- ordered Ba0.5Sr0.5HfO3 [Amm2]: DFT (PBE) (remark: doubtful) V/N 14.5 Å^3/atom
- Ti2CGe MAX phase [P63/mmc]: LAK (remark: doubtful) DOS within ~0.2 eV of EF 0.384 states/eV per atom
- GaS [R-3m]: DFT-LDA V/N 20.9 Å^3/atom [observed: GaS (P63/mmc): volume = 21.57 Å³/atom (diffraction)]
- NbRh3 [Pm-3m]: DFT (PBE) bulk modulus 253 GPa